Simulation summary

Ge1 Nb4 Si3 Te4 in I-42m
functional: r2SCAN+D3(BJ)
lowest optical phonon at the zone centre (negative if imaginary): 75.11 cm⁻¹

Ag1 Ga1 S1 Te1 in I212121
functional: DFT-r2SCAN
remark: doubtful
hole mass (harmonic mean over directions): 0.586 m_e

Ti-Sn compound Ti2Sn in P63/mmc
functional: DFT-r2SCAN
lattice constant a: 4.731 Å
lattice constant c: 5.618 Å
density: 6.542 g/cm³
mean distance to the nearest neighbour: 2.757 Å
measured: a = 4.65 Å (hP6)

Mg-Co-Sn compound Mg2CoSn in P63/mmc, +1% uniaxial strain parallel to [11-20]
functional: DFT-r2SCAN
density of states within about 0.2 eV of the Fermi level: 0.563 states/eV per atom
energy relative to the unstrained cell: 0.819 meV/atom
uniaxial stress, positive in tension: 1.270 GPa

B1 La1 N1 Rh1 in P4/nmm
functional: DFT (LDA)
density of states within about 0.2 eV of the Fermi level: 0.224 states/eV per atom

CsSrInI6 in P312
functional: vdW-DF3-opt2
remark: doubtful: it relaxed to a cell whose proportions differ from the given one's by over 8%
hole mass (harmonic mean over directions): 5.084 m_e

silver mercuric iodide in P-42m
functional: WC
volume: 36.5 Å³ per atom
measured: volume = 36.41 Å³/atom (diffraction)

Al1 Ga5 P4 Sb2 in Pmm2
functional: DFT (LDA)
remark: doubtful: the gap is so narrow that the bands may be inverted
mean electron effective mass: 0.08 electron masses

Al1 P1 Si1 in P3m1, -1.5% (0001) biaxial strain
functional: DFT-PBEsol
energy relative to the unstrained cell: 5.799 meV/atom
mean in-plane stress, positive in tension: -3.036 GPa

As2 Ga1 In3 P2 in Amm2, sheared by +2.25% between the [100] and [010] axes
functional: DFT-PBEsol
remark: doubtful: the differences between the cells may be largely numerical noise or rounding; without LO-TO splitting
highest zone-center phonon frequency: 324 cm⁻¹

lanthanum platinum sulfide La2PtS in R-3m
functional: PET-OMat-S (machine-learned potential)
volume: 27.2 Å³ per atom

F1 Ga1 Mo1 O4 in P4/nmm, at 12 GPa
functional: evGW@r2SCAN
calculated smallest direct gap: 6.619 eV